{"formula": "Mo", "sg": "Im-3m", "case": "(110) surface, 20.1 Å film", "xc": "DFT (PBE)", "specific surface energy [J/m^2]": 2.93, "expt.": "Mo (Im-3m): mean surface energy = 3 J/m²"}
{"formula": "orthorhombic TaTiSi4", "sg": "Amm2", "case": "(010) facet, film thickness 5.3 Å", "xc": "DFT (r2SCAN)", "specific surface energy [J/m^2]": 2.04}
{"formula": "WCr2Si6", "sg": "C222", "case": "(001) surface, 19.2 Å film", "xc": "MACE-MPA-0 (machine-learned potential)", "specific surface energy [J/m^2]": 1.75}
{"formula": "tetragonal Ni2LuB2C", "sg": "I4/mmm", "case": "(100) facet, film thickness 5.1 Å", "xc": "DFT (r2SCAN)", "specific surface energy [J/m^2]": 2.51}
{"formula": "α-Zr", "sg": "P63/mmc", "case": "(10-10) facet, film thickness 8.3 Å", "xc": "EAM (force field)", "specific surface energy [J/m^2]": 1.54, "expt.": "Zr (α (hcp), P63/mmc): mean surface energy = 1.9 J/m²"}
{"formula": "tetragonal WZrTe8", "sg": "P422", "case": "(110) facet, film thickness 18.3 Å", "xc": "DFT (PBE)", "remark": "doubtful: it includes the strain energy of another functional's geometry", "specific surface energy [J/m^2]": 0.17}
{"formula": "rhombohedral CdPbSSe", "sg": "R3m", "case": "(11-20) facet, film thickness 6.2 Å", "xc": "DFT (PBE)", "specific surface energy [J/m^2]": 0.24}
{"formula": "orthorhombic MnTa", "sg": "Cmmm", "case": "(100) facet, film thickness 11.1 Å", "xc": "DFT-LDA", "remark": "doubtful: it includes the strain energy of another functional's geometry", "specific surface energy [J/m^2]": 3.08}
{"formula": "Li2MgZrO4", "sg": "I-4m2", "case": "(100) surface, 8.4 Å film", "xc": "r2SCAN+D3(BJ)-ATM", "specific surface energy [J/m^2]": 1.17}
{"formula": "trigonal MoWN2", "sg": "P3m1", "case": "(11-20) facet, film thickness 7.3 Å", "xc": "DFT (PBE)", "remark": "doubtful: it includes the strain energy of another functional's geometry", "specific surface energy [J/m^2]": 1.24}
{"formula": "trigonal Sn3SeTe2", "sg": "P-3m1", "case": "(11-20) facet, film thickness 8.9 Å", "xc": "DFT-LDA", "remark": "doubtful: it includes the strain energy of another functional's geometry", "specific surface energy [J/m^2]": 0.39}
{"formula": "tetragonal Co2LaAs2", "sg": "I4/mmm", "case": "(101) facet, film thickness 11.4 Å", "xc": "DFT (PBE)", "specific surface energy [J/m^2]": 1.01}